Computed values

V3Te4 (C2/m) by DFT (LDA) → volume 21.1 Å³/atom [experiment: volume = 22.29 Å³/atom (diffraction)]
Fe2CoNi (P4/mmm) by MEAM (force field) (remark: doubtful: it relaxed to a cell whose proportions differ from the given one's by over 8%) → volume 11.6 Å³/atom
Au (Fm-3m) by rVV10 → volume 18.4 Å³/atom [experiment: volume = 16.88 Å³/atom (293 K, diffraction)]
Hg6S2Se3Te (P3m1), -2% biaxial strain in the (0001) plane by Stillinger-Weber (force field) → volume 27.3 Å³/atom